First-principles data

HSE06 predicts that AuNiAgIn in F222 has a computed band gap E_g of 0.00 eV.
GFN1-xTB (tight binding) gives Ge2SiC in P-4m2 a computed band gap E_g of 0.00 eV.
HSE06 gives MgCd2Zn2S5 in Imm2 (-1% biaxial strain in the (001) plane) a computed band gap E_g of 2.75 eV.
HSE06 predicts that Mg2Hg2Se3S in Pm has a computed band gap E_g of 1.46 eV.
HSEsol predicts that Cd2SSe in I-42d has a computed band gap E_g of 1.61 eV.
WC predicts that Sc2GeSe in R-3m (applied [0001]–[1-100] shear of +3.38%) has a computed band gap E_g of 0.00 eV.
HSE06 predicts that the Ca-Sc-Pt-Ga compound CaScPt2Ga2 in P-3m1 (lattice fixed to that of SrScPt2Ga2) has a computed band gap E_g of 0.00 eV.
M06-HF predicts that CsInO2 (cesium indium oxide) in R-3m has a computed band gap E_g of 10.69 eV.
HSE06 gives Rb2TeO4 (rubidium tellurate) in I4/mmm a computed band gap E_g of 2.98 eV.
LDA predicts that SnZrSi2O7 in C2 (on the lattice of SnZrGe2O7) has a computed band gap E_g of 3.09 eV.
As measured, Al0.75Ga0.25N (alloy, wurtzite, P63mc) has a band gap of 5.25 eV (film, 300 K, deep-UV photoluminescence). HSE06 gives GaAl3N4 (gallium aluminum nitride) in P-43m (P = 5 GPa) a computed band gap E_g of 4.68 eV.
HSE06 gives Zr3Cu2 in I4/mmm a computed band gap E_g of 0.00 eV.
PBEsol gives Al5P2As3 in I-4m2 (-1% isotropic strain within the (110) plane) a computed band gap E_g of 1.22 eV.
r²SCAN gives CdHg5S2Se4 in P1 (-1% isotropic strain within the (001) plane) a computed band gap E_g of 0.00 eV.
HSE06 predicts that AcSCl in F-43m (+1% biaxial strain in the (111) plane) has a computed band gap E_g of 4.75 eV.
r2SCAN+SOC predicts that the La-Er-Ga compound LaEr2Ga in P4/mmm has a computed band gap E_g of 0.00 eV.
HISS gives Tl3VO4 (thallium(I) orthovanadate) in Imm2 a computed band gap E_g of 3.79 eV.
HSE06 predicts that CaTe2 (calcium telluride) in I4/mcm has a computed band gap E_g of 0.65 eV.
HSE06 predicts that Cs3Ga3Sb2AsH3 in R3 has a computed band gap E_g of 1.37 eV.
HSE06+D3(BJ) predicts that TaF4 in I4/mmm (-2% biaxial strain in the (001) plane) has a computed band gap E_g of 0.00 eV.
Experiment gives unstrained CdTe (zincblende, F-43m) a band gap of 1.49 eV (298 K, direct). DD-RSH-CAM predicts that sphalerite-type cadmium telluride (-1% isotropic strain within the (110) plane) has a computed band gap E_g of 1.72 eV.
HSE06 predicts that Al4P2AsSb in P-4m2 has a computed band gap E_g of 1.35 eV.
PBE0 predicts that ScAlN2 (scandium aluminum nitride) in R3m has a computed band gap E_g of 4.89 eV.
vdW-DF-cx gives BeCd3S2Se2 in R3m (lattice fixed to that of BeZn3S2Se2) a computed band gap E_g of 1.35 eV.